Zr2Al3 (Fdd2); DFT-HSE06; computed band gap: 0.00 eV
α-AgGaO2 (R-3m); DFT-HSE06; computed band gap: 2.04 eV [experiment: band gap = 2.5 eV (3-layer polytype, powder, diffuse reflectance)]
CaCdGa3 (I-4m2); OFR2; computed band gap: 0.00 eV
Sc6HfZr (Pm), superlattice, 1/1 stacking; TM; computed band gap: 0.00 eV